Computed values

Q: What does DFT-r2SCAN give for C15 Al2Lu?
A: The formation enthalpy is -0.5 eV per atom.

Q: What does DFT-PBEsol give for atokite (SnPd3)?
A: The formation enthalpy is -0.5 eV per atom.

Task: estimate the DFT-r2SCAN result for Bi2I4O13 (space group P212121).
Answer: formation enthalpy -0.6 eV per atom

In experiments on Rh2O3 (phase not stated), the formation enthalpy is -91.5 kcal/mol (298 K).
Task: estimate the DFT-r2SCAN result for corundum-type rhodium sesquioxide.
Answer: formation enthalpy -0.9 eV per atom

Measurements on ScIr2 (Fd-3m) find a formation enthalpy of -199 kJ/mol (by direct synthesis calorimetry).
Task: estimate the B3LYP result for C15 ScIr2 (space group Fd-3m).
Answer: formation enthalpy -0.9 eV per atom

Experimentally, Cd3P2 (P42/nmc) has a formation enthalpy of -120 kJ/mol (298 K, thermochemical tables).
Q: What does revPBE+D3 give for α-tricadmium diphosphide (space group P42/nmc)?
A: The formation enthalpy is 0.0 eV per atom.

Experiment gives GaN (P63mc) a formation enthalpy of -37.7 kcal/mol (N2 equilibrium pressure).
Q: What does DFT-r2SCAN give for wurtzite gallium(III) nitride (space group P63mc)?
A: The formation enthalpy is -0.7 eV per atom.

When Fe3O4 (Fd-3m) is measured, the formation enthalpy is -1116.7 kJ/mol (298 K).
Task: estimate the r²SCAN+U result for cubic ferrosoferric oxide.
Answer: formation enthalpy -1.6 eV per atom

Task: estimate the DFT-r2SCAN result for sulvanite copper niobium sulfide (space group P-43m).
Answer: formation enthalpy -0.7 eV per atom

Q: What does vdW-DF2 give for β-ruthenium tetraphosphide?
A: The formation enthalpy is -0.3 eV per atom.

When Rh3Th (Pm-3m) is measured, the formation enthalpy is -321.7 kJ/mol (cubic, 298 K).
Q: What does revTPSS give for L12 Rh3Th?
A: The formation enthalpy is -0.7 eV per atom.

Task: estimate the PBE0 result for Rb5Li6B11O22 (space group C2).
Answer: formation enthalpy -2.4 eV per atom